Simulation summary

| crystal | space group | system | theory | remark | result | measured |
|---|---|---|---|---|---|---|
| Ba2BiFeS5 | No. 62 | - | HSE | - | calculated band-gap energy 2.31 eV | band gap 1.28 eV (orthorhombic Pnma, powder, UV-vis-NIR absorption) |
| infinite-layer LaNiO2 | - | - | GGA-PBE | - | bulk elastic modulus 147 GPa | - |
| rock-salt YbS | Fm-3m | - | PBE+D3 | the same as without the splitting, since it is a metal in PBE+D3 | maximum phonon frequency at Γ with the non-analytical term correction 239 cm⁻¹ | zone-centre LO phonon 276 cm⁻¹ (77 K, IR) |
| o-Ni4B3 | - | - | MS2 | - | formation energy -0.19 eV atom⁻¹ | formation enthalpy -179.1 kJ/mol (orthorhombic, 298 K) |
| cerium hexaboride (CeB6) | No. 221 | - | GGA-PBEsol | - | m_spin(Ce) 0.56 μ_B | ordered moment 0.7 μB (CaB6 type, for Ce, 1.3 K) |
| orthorhombic diantimony triselenide | No. 62 | - | BEEF-vdW | - | formation energy -0.26 eV atom⁻¹ | formation enthalpy -127.7 kJ/mol (298 K) |
| elpasolite cesium sodium iron chloride | - | - | r²SCAN | - | calculated direct band gap 1.70 eV | optical gap 2.48 eV (at 90 K, by optical absorption, on a single crystal) |
| FeBr2 | P-3m1 | - | r2SCAN0 | - | cell parameter a 3.785 Å; unit-cell edge length c 6.516 Å | a = 3.74, c = 6.171 Å (hexagonal) |
| Ba2BiInSe5 | Cmc21 | - | r2SCANh | - | formation energy -1.48 eV atom⁻¹ | - |
| fluorite TbO2 | Fm-3m | 4f electrons in the valence | GGA-PBEsol | - | m_spin(Tb) 6.22 μ_B | ordered moment 6.25 μB (for Tb) |
| rubidium chlorate (RbClO3) | No. 160 | - | BLYP | it relaxed far from the starting structure | formation energy -0.63 eV atom⁻¹ | formation enthalpy -93.8 kcal/mol (298 K) |
| wurtz-kesterite Li2ZnSnSe4 | - | - | RPBE | - | cell parameter a 6.895 Å; b-axis length 7.246 Å; unit-cell edge length c 10.999 Å; β 128.75 deg | a = 6.685, b = 7.03 Å (single crystal, 296 K, single-crystal X-ray diffraction, on the paper's own axes) |
| TbPO4 | I41/amd | - | LAK | - | cell parameter a 6.948 Å; unit-cell edge length c 6.082 Å | a = 6.932, c = 6.061 Å (xenotime, single crystal, single-crystal X-ray diffraction) |
| AlVTe2O8 | No. 14 | on the r2SCAN+rVV10 structure | r2SCANh | - | calculated direct band gap 3.73 eV | band gap 2.9 eV (UV-vis diffuse reflectance) |
| manganese thiophosphate (MnPS3) | No. 12 | - | PBE+D3 | D3 may have made this false | cell parameter a 5.954 Å; b-axis length 10.330 Å; unit-cell edge length c 6.623 Å; β 107.19 deg | a = 6.08 Å (on the paper's own axes) |
| A15 V3Si | Pm-3n | - | revTPSS | - | m_spin(V) 0.04 μ_B | - |